First-principles data

ordered Ba0.5Ca0.5PbSn in No. 166 by r2SCAN => density 6.51 g cm⁻³, energy relative to competing phases 53 meV/atom, E_coh 3.26 eV/atom, Fermi-level density of states 0.04 per eV per atom
AgZn2BSe4 in No. 121 by r²SCAN+rVV10 => calculated smallest direct gap 1.83 eV
Zn2Al2PN5 in No. 1 by r²SCAN+rVV10 => magnetization M 0.0 μB per atom
BiSnGeO5 in No. 15 by r²SCAN+rVV10 => density 6.97 g cm⁻³, energy relative to competing phases 70 meV/atom, E_coh 4.71 eV/atom
Li2CoSn5 in No. 24 by r2SCAN => cell volume per atom 23 Å3/atom
MgFeGe in No. 58 by r2SCAN => ΔHf 0.0 eV/atom
V3CrGa2N2 in No. 156 by r2SCAN => shear modulus 114 GPa, Young modulus 277 GPa
ScFe4Si2 in Pnnm by r2SCAN => density 5.84 g cm⁻³, energy relative to competing phases 21 meV/atom, E_coh 4.96 eV/atom, Fermi-level density of states 0.49 per eV per atom
Sr3IrO5 in No. 15 by r2SCAN => maximum magnetic moment on an individual atom 0.49 μB, magnetisation μ0M 0.00 T, energy of the lowest non-ferromagnetic order relative to the ferromagnetic state -5 meV per magnetic atom
In7Si2 in P-3m1 by r2SCAN => calculated E_gap 0.0 eV
copper(II) selenide in No. 164 by r²SCAN+rVV10 => ΔHf -0.1 eV/atom [measured: CuSe (P63/mmc): formation enthalpy = -39.5 kJ/mol (powder, 298.15 K, calorimetry)]
FePdAs2Se2 in No. 4 by r2SCAN => ΔHf -0.3 eV/atom
Cu9In5 in No. 187 by r2SCAN => density 8.62 g cm⁻³, E_coh 3.37 eV/atom, Fermi-level density of states 0.321 per eV per atom
Sc5MgSi in No. 57 by r2SCAN (remark: the magnetic order is undecided) => maximum magnetic moment on an individual atom 0.08 μB, magnetisation μ0M 0.05 T, magnitude of the spin polarization at the Fermi level 35 %, energy of the lowest non-ferromagnetic order relative to the ferromagnetic state 1 meV per magnetic atom
MnAl2Si in No. 194 by r2SCAN => shear modulus 86 GPa, Young modulus 211 GPa
NdYSc2O6 in No. 105 by r2SCAN => cell volume per atom 13 Å3/atom
antifluorite K2O in Fm-3m by r2SCAN => density 2.43 g cm⁻³, energy relative to competing phases -194 meV/atom, E_coh 2.68 eV/atom [measured: density = 2.32 g/cm³ (cubic, 298 K), cohesive energy = 2.73 eV per atom]
YAlAs2 in I41/amd by r²SCAN+rVV10 => density 5.07 g cm⁻³, energy relative to competing phases 307 meV/atom, E_coh 4.46 eV/atom, Fermi-level density of states 0.03 per eV per atom
Ca2In2O5 in No. 62 by r2SCAN => cell volume per atom 14 Å3/atom
Ni2MoO5 in No. 1 by r²SCAN+U => density 5.70 g cm⁻³, energy relative to competing phases 107 meV/atom
corundum (alumina) by r2SCAN => shear modulus 165 GPa, Young modulus 407 GPa [measured: shear modulus = 152 GPa (α, 99.5% purity commercial ceramic), Young's modulus = 400 GPa (corundum, ceramic, sintered)]
Zr2WN4 in P63/mmc by r2SCAN => ΔHf -1.3 eV/atom
Zr3Mn3GaSn4 in No. 194 by r2SCAN => ΔHf -0.4 eV/atom
La2NbO5 in No. 12, no spin by r2SCAN => calculated E_gap 0.0 eV
MnGa2Si3 in No. 12 by r2SCAN => maximum magnetic moment on an individual atom 2.68 μB, magnetisation μ0M 0.00 T, magnitude of the spin polarization at the Fermi level 0.00 %, energy of the lowest non-ferromagnetic order relative to the ferromagnetic state -23 meV per magnetic atom
Cu2HfRuS5 in No. 31 by r²SCAN+rVV10 (remark: the magnetic order is undecided) => maximum magnetic moment on an individual atom 0.05 μB, magnetisation μ0M 0.00 T, magnitude of the spin polarization at the Fermi level 12 %, energy of the lowest non-ferromagnetic order relative to the ferromagnetic state 1 meV per magnetic atom
BaYO(BO3) in No. 5 by r2SCAN => ΔHf -3.2 eV/atom
Y11Ni4In9 in Cmmm by r2SCAN => shear modulus 37 GPa, Young modulus 95 GPa
aluminum nitride in No. 203 by r2SCAN => ΔHf -1.3 eV/atom [measured: AlN (wurtzite, P63mc): formation enthalpy = -318.4 kJ/mol (300 K)]
InGaSb4 in Cmc21 by r²SCAN+rVV10 => cell volume per atom 33 Å3/atom
LiIn4As3 in No. 166 by r²SCAN+rVV10 => ΔHf -0.3 eV/atom
GaRuO3 in P-1, no spin by r2SCAN => cell volume per atom 10 Å3/atom